DFT results

| Compound | Space group | Case | Method | Remark | Result | measured |
|---|---|---|---|---|---|---|
| Cd2HgS2Se | I-4m2 | As substituting for S, 1 in 10 | r2SCAN0 | doubtful | calculated widest gap in the density of states around E<sub>F</sub> 0.883 eV; calculated energy of the lowest unoccupied state relative to the highest occupied state 0.883 eV; total spin moment per cell 1 μB | - |
| YSc5InN7 | Cm | neutral Sc vacancy (site 4 of 5), 28-atom cell | DD-RSH-CAM | doubtful: a hybrid seldom loses a moment, so this one has probably kept a false state from its start | calculated widest gap in the density of states around E<sub>F</sub> 1.389 eV; calculated energy of the lowest unoccupied state relative to the highest occupied state 0.000 eV; total spin moment per cell 0.167 μB; maximum site-projected spin moment 0.520 μB | - |
| Sc2PbZrO6 | R3 | Fe substituting for Sc (site 2 of 2), 1 in 8 | HSE06 | - | calculated widest gap in the density of states around E<sub>F</sub> 2.884 eV; calculated energy of the lowest unoccupied state relative to the highest occupied state 2.884 eV; total spin moment per cell 5 μB; maximum site-projected spin moment 4.210 μB | - |
| orthorhombic MgSiN<sub>2</sub> | - | point defect Ni<sub>Si</sub>, 1 in 8 | TASK | - | calculated widest gap in the density of states around E<sub>F</sub> 3.362 eV; calculated energy of the lowest unoccupied state relative to the highest occupied state 0.263 eV | undoped MgSiN2 (Pna21): band gap = 5.6 eV (X-ray emission and absorption) |
| Pb3Sn2S4Se | Imm2 | neutral Pb interstitial, 30-atom cell | HSE06 | - | calculated widest gap in the density of states around E<sub>F</sub> 0.265 eV; calculated energy of the lowest unoccupied state relative to the highest occupied state 0.265 eV | - |
| Tl2InBiBr6 | R3 | - | r²SCAN | - | calculated widest gap in the density of states around E<sub>F</sub> 1.836 eV; calculated energy of the lowest unoccupied state relative to the highest occupied state 1.836 eV | - |
| CdZn<sub>3</sub>Se<sub>2</sub>Te<sub>2</sub> | #38 | point defect Se<sub>Te</sub>[0] (next to 2 Cd and 2 Zn), 32-atom cell | mBJ | - | calculated widest gap in the density of states around E<sub>F</sub> 1.930 eV; calculated energy of the lowest unoccupied state relative to the highest occupied state 1.930 eV | - |
| Ba<sub>2</sub>AgO<sub>6</sub>I | #148 | point defect V<sub>Ag</sub>[0], 40-atom cell | r²SCAN | - | calculated widest gap in the density of states around E<sub>F</sub> 1.638 eV; calculated energy of the lowest unoccupied state relative to the highest occupied state 0.000 eV | - |
| CdO | Pm-3n | - | HSE06 | - | calculated widest gap in the density of states around E<sub>F</sub> 1.553 eV; calculated energy of the lowest unoccupied state relative to the highest occupied state 1.553 eV | CdO (Fm-3m): band gap = 0.8 eV |
| lithium uranium oxide (Li<sub>6</sub>UO<sub>6</sub>) | #166 | point defect N<sub>O</sub>, 1 in 24 | DD-r2SCANH | doubtful | calculated widest gap in the density of states around E<sub>F</sub> 3.901 eV | - |
| gallium nitride (GaN) | #136 | point defect Cu<sub>i</sub>[0], 32-atom cell | HSE06 | - | calculated widest gap in the density of states around E<sub>F</sub> 2.547 eV; calculated energy of the lowest unoccupied state relative to the highest occupied state 0.000 eV | undoped GaN (P63mc): band gap = 3.3 eV (298 K) |
| Sc2GeO5 | C2/c | - | r2SCAN+rVV10 | - | calculated widest gap in the density of states around E<sub>F</sub> 4.935 eV; calculated energy of the lowest unoccupied state relative to the highest occupied state 4.935 eV | - |
| SnGe7Se8 | Pm | neutral Se vacancy (site 5 of 8), 32-atom cell | r2SCANh | - | calculated widest gap in the density of states around E<sub>F</sub> 0.918 eV; calculated energy of the lowest unoccupied state relative to the highest occupied state 0.918 eV | - |
| iron zirconium bromide (FeZrBr<sub>6</sub>) | #12 | - | r2SCAN0 | doubtful | calculated widest gap in the density of states around E<sub>F</sub> 4.313 eV | - |
| sodium aluminum arsenide (Na<sub>3</sub>AlAs<sub>2</sub>) | #72 | point defect V<sub>Al</sub>[0], 48-atom cell | HSE06+SOC | doubtful | calculated widest gap in the density of states around E<sub>F</sub> 0.442 eV | - |
| Sb<sub>2</sub>SnSe<sub>5</sub> | #1 | - | HISS+SOC | - | calculated widest gap in the density of states around E<sub>F</sub> 2.398 eV; calculated energy of the lowest unoccupied state relative to the highest occupied state 2.398 eV | - |
| Zn3Se2Te | P3m1 | As substituting for Se (site 1 of 4), 1 in 16 | HSE06 | - | calculated widest gap in the density of states around E<sub>F</sub> 1.667 eV; calculated energy of the lowest unoccupied state relative to the highest occupied state 0.000 eV | - |
| HfGe<sub>2</sub>SiO<sub>8</sub> | #6 | point defect V<sub>Ge</sub>[0] (site 1 of 2), 48-atom cell | HSE06 | - | calculated widest gap in the density of states around E<sub>F</sub> 2.212 eV; calculated energy of the lowest unoccupied state relative to the highest occupied state 0.192 eV; total spin moment per cell 4 μB; maximum site-projected spin moment 0.722 μB | - |
| strontium bismuth oxide (Sr<sub>2</sub>Bi<sub>2</sub>O<sub>5</sub>) | #62 | - | HSE03 | - | calculated widest gap in the density of states around E<sub>F</sub> 3.062 eV; calculated energy of the lowest unoccupied state relative to the highest occupied state 3.062 eV | - |
| cadmium gallium hafnium oxide (Cd<sub>3</sub>Ga<sub>2</sub>HfO<sub>8</sub>) | #8 | point defect Hf<sub>Cd</sub>[0] (site 3 of 3), 28-atom cell | TM | - | calculated widest gap in the density of states around E<sub>F</sub> 0.947 eV; calculated energy of the lowest unoccupied state relative to the highest occupied state 0.422 eV | - |
| 2H-SnS<sub>2</sub> | - | - | DD-r2SCANH | - | calculated widest gap in the density of states around E<sub>F</sub> 2.604 eV; calculated energy of the lowest unoccupied state relative to the highest occupied state 2.604 eV | band gap = 2.22 eV (CdI2 type, single crystal, 300 K, indirect, allowed transitions, optical absorption) |
| BaCrO4 | I41/amd | Cs substituting for Ba, 1 in 6 | TPSSh | doubtful | calculated widest gap in the density of states around E<sub>F</sub> 2.848 eV; total spin moment per cell 1 μB; maximum site-projected spin moment 0.137 μB | undoped BaCrO4 (Pnma): band gap = 2.6 eV |
| BaVO<sub>3</sub>Cl | #62 | point defect F<sub>O</sub> (2-fold site), 1 in 24 | HISS | - | calculated widest gap in the density of states around E<sub>F</sub> 4.029 eV; calculated energy of the lowest unoccupied state relative to the highest occupied state 4.029 eV; total spin moment per cell 1 μB; maximum site-projected spin moment 0.813 μB | - |
| NaLaNiWO6 | P21/m | - | HSE06 | - | calculated widest gap in the density of states around E<sub>F</sub> 4.056 eV; calculated energy of the lowest unoccupied state relative to the highest occupied state 4.056 eV; maximum site-projected spin moment 1.741 μB | - |